Compound	Space group	Case	Functional	Remark	Result	measured
CrFeBr6	-	free-standing 2D crystal, in-plane strain: +1.6%, biaxial	HSE06 hybrid DFT	not the ground state	ionization energy 7.7 eV	-
InAlAs2	P-3m1	-	DFT (PBEsol)	-	lowest optical phonon at the zone centre (negative if imaginary) 88.02 cm⁻¹	-
WMoS3Se	P3m1	(0001) plane strained biaxially by -2%	MACE-MPA-0+D3(BJ) (machine-learned potential)	-	energy relative to the unstrained cell 14.41 meV/atom; mean in-plane stress, positive in tension -6.540 GPa	-
Ta2MoReS8	Cm	+2.4% biaxial strain in the (100) plane	r2SCAN+D3(BJ)	doubtful	density of states within about 0.4 eV of the Fermi level 0.222 states/eV per atom	-
V2RuFe	P4/mmm	(100) plane strained biaxially by +1.6%	LAK	doubtful	density of states within about 0.2 eV of the Fermi level 0.973 states/eV per atom; spin polarisation near the Fermi level -0.84 %; largest spin moment on one atom 2.408 μB	-
LiAlSi2N4	I-4	-	PET-OMAD-S+D3(BJ) (machine-learned potential)	-	shear modulus (Hill average) 116.9 GPa; Young's modulus (Hill average) 291.1 GPa; elastic constant C11 292.2 GPa; elastic constant C12 120.3 GPa; elastic constant C13 156.2 GPa; elastic constant C33 263.8 GPa	-
PbAl2TiO6	P4/mmm	-	TPSS	-	calculated band gap 0.5 eV	-
KCu2TaSe4	Ama2	(010) plane strained biaxially by -2%	WC	-	calculated band gap 1.6 eV	-
Ti2MnGaSi3	Cmcm	-	DFT (PBE)	-	formation energy -0.5 eV per atom	-
Fe2CoPt	Amm2	-	DFT (PBE)	-	volume 13 Å³ per atom	-
Al3PAs2	Imm2	at 1.5 GPa	DFT (PBE)	-	calculated band gap 1.4 eV	-
PbSi5C6	P3m1	(10-10) plane strained biaxially by -1.6%	GFN1-xTB (tight binding)	-	energy relative to the unstrained cell 8.144 meV/atom; mean in-plane stress, positive in tension -6.821 GPa	-
TiAgGa2	Fm-3m	-	PET-OMat-S (machine-learned potential)	-	lowest optical phonon at the zone centre (negative if imaginary) 125.0 cm⁻¹	-
InGa2As2Sb	P3m1	+3% biaxial strain in the (0001) plane	DFT (PBEsol)	-	energy relative to the unstrained cell 16.55 meV/atom; mean in-plane stress, positive in tension 3.293 GPa	-
Al4TeSe2S	P3m1	(0001) plane strained biaxially by +0.75%	PBE+D3(BJ)	-	strain normal to the (0001) plane -0.432 %	-
ZrTiO4	I-4m2	(001) plane strained biaxially by -3%	DFT (PBEsol)	without LO-TO splitting	highest zone-center phonon 715 cm⁻¹	unstrained ZrTiO4 (zirconium titanate, Zr/Ti disordered, Pbcn): highest zone-centre phonon 790 cm⁻¹ (powder, Raman spectroscopy)